Calculated properties

CdAlSbSe (R3m) was studied in r2SCAN+rVV10, where its one-dimensional r.m.s. amplitude of vibration of cadmium atoms at 0 K equals 0.047 Å, its one-dimensional r.m.s. amplitude of vibration of aluminum atoms at 0 K equals 0.054 Å, its one-dimensional r.m.s. amplitude of vibration of antimony atoms at 0 K equals 0.041 Å and its one-dimensional r.m.s. amplitude of vibration of selenium atoms at 0 K equals 0.045 Å.
hexagonal Mg$_{2}$Ni$_{3}$Ir (P6$_{3}$/mmc, #194) was studied in r2SCAN, where its Ni-site field-gradient asymmetry parameter equals 0.14.
Within r2SCAN with HSE06 band edges, a Cl substitutional on O in tausonite (strontium titanium trioxide) (optimal growth conditions for forming the defect) (remark: further charges may be stable; The perfect crystal gains by a distortion that a defect or a carrier set off in another calculation, so it is probably unstable at 0 K, and these numbers are for the undistorted form) is found to have a defect formation enthalpy with the Fermi energy at midgap of 0.86 eV.
Within r2SCAN+U, rhombohedral Cs$_{2}$CuNi$_{3}$F$_{12}$ (R$\bar{3}$m, #166) is found to have an electric field gradient (EFG) V$_{zz}$ at cesium nuclei of -0.01 ×10²¹ V/m².
triclinic Nb$_{2}$OTe$_{4}$Cl$_{10}$ (P$\bar{1}$, #2) was studied in r2SCAN+rVV10 shifted to the HSE06 gap, where its α$_{direct}$ at λ = 589 nm equals 21 per μm.
a cubic C(100)/AgBr(100) junction was studied in r2SCAN+rVV10 with HSE06 band edges, where its valence-band edge of the film above that of the substrate equals -1.33 eV and its conduction-band edge of the film above that of the substrate equals 2.03 eV.
hexagonal Ni$_{6}$CuSb (P$\bar{6}$m2, #187) was studied in r2SCAN + spin-orbit coupling, where its MAE per unit volume equals 0.28 MJ/m³ and its magnetic anisotropy energy (MAE) equals 0.027 meV per magnetic atom.
Within r2SCAN, monoclinic La$_{3}$Pt$_{4}$Au$_{2}$ (C2/m, #12) is found to have an electric field gradient (EFG) V$_{zz}$ at gold nuclei of 23.6 ×10²¹ V/m², an Au-site field-gradient asymmetry parameter of 0.73, a magnitude of the Au quadrupole coupling constant of 312 MHz and a highest ν$_{NQR}$(Au) of 169 MHz.
Within r2SCAN, CuAlSeS (Cc) (remark: signs depend on the cell's orientation) is found to have a r$_{53}$^ion of 0.06 pm/V, a r$_{51}$^ion of 0.65 pm/V, a r$_{42}$^ion of -0.63 pm/V, a r$_{62}$^ion of 0.01 pm/V, a r$_{13}$^ion of 0.51 pm/V and a r$_{23}$^ion of -0.48 pm/V.
Fe2TiO4 (Imma) was studied in r2SCAN+U, where its average volume per atom equals 11.2 A^3/atom. When Fe2TiO4 (Fd-3m) is measured, the volume is 11.14 Å³/atom (diffraction).
tetragonal Cs$_{2}$EuCl$_{4}$ (I4/mmm, #139) was studied in r2SCAN+U, where its paramagnetic Curie–Weiss temperature equals -2.4 K.
Within r2SCAN, triclinic Cu$_{3}$Mn$_{2}$O$_{8}$ (P$\bar{1}$, #2) is found to have a maximum magnon velocity of 38 km/s and a slowest magnon speed of 9.4 km/s.